Crystal  Space group  System  Theory  Remark  Result  lab value
Ti₅Rh₃  P4/mmm  -  MACE-MPA-0 (machine-learned potential)  -  incompressibility 191 GPa  -
BaCa₃Rh₆Cu₂  R3m  -2.4% strain applied along the [0001] axis  MACE-MPA-0 (machine-learned potential)  -  E(ε) − E(0) 4.325 meV/atom; σ_uniaxial (tensile > 0) -3.125 GPa  -
C₁₂H₁₆Cl₂AuN₄O₂  P1̄  +0.8% biaxial strain parallel to (001)  r2SCAN+D3(BJ)  doubtful: the average over energy may be far from the value at the Fermi level itself, and can even change the other way  density of electronic states g(E) within roughly 0.4 eV on either side of the Fermi level 0.074 states/eV per atom  -
Ir3NiGa2  P-3m1  -  PET-OMat-S (machine-learned potential)  -  incompressibility 229 GPa  -
U₂NiCdSn₂  P6̄m2  -  DFT-HSE06  doubtful: it includes the strain energy of another functional's geometry  E_f -0.24 eV/atom  -
Mg₂ZnHgSe₄  Cm  -1% strain applied along the [100] axis  BEEF-vdW  -  calculated band gap 1.03 eV  -
CaTiN₂  I4̄2d  -  DFT (LDA)  -  atomic volume 13.6 Å^3/atom  CaTiN2 (Pmmn): volume 13.41 Å³/atom (293 K, diffraction)
PbZrN₂  R3̄m  -  DFT-PBEsol  -  incompressibility 160 GPa  -
Al₂SnGeO₇  Cm  -  DFT-PBEsol  -  atomic volume 11.5 Å^3/atom  -
W₂Au₁₀Zn₃Pd  Amm2  -1% biaxial strain parallel to (001)  DFT-PBEsol  -  density of electronic states g(E) within roughly 0.4 eV on either side of the Fermi level 0.491 states/eV per atom; E(ε) − E(0) 1.714 meV/atom; average of the two in-plane principal stresses (tension taken as positive) -1.663 GPa  -
Sc₂VAsO₈  Amm2  +2.25% biaxial strain parallel to (001)  evGW0@r2SCAN  -  calculated minimum direct energy gap 6.280 eV; median optical transition energy 10.77 eV  -
C₂H₄Sb₄  Cc  -  rVV10  doubtful  m_h* (harmonic average over directions) 1.537 m_0  -
Cs₂GeF₆ (cesium hexafluorogermanate)  Fm3̄m  -  DFT (LDA)  -  E_f -3.17 eV/atom  -
Fe₃GaIn₂  P4/mmm  -  DFT-PBEsol  -  frequency of the lowest Γ-point optical mode (negative values denote imaginary frequencies) 91.79 cm-1  -
Cu₂HgGeTe₄  Fmm2  -  DFT-PBEsol  -  atomic volume 28.0 Å^3/atom  -
Sr₂TaNO₃  Immm  -  PET-OMat-S (machine-learned potential)  -  atomic volume 15.0 Å^3/atom  -